DFT results

MoCo3 [P4/mmm, no. 123]
functional: DFT-r2SCAN
remark: doubtful
formation energy: 0.1 eV per atom
expt.: MoCo3 (P63/mmc): formation enthalpy -0.05493 eV/atom (298 K, solid-electrolyte emf data)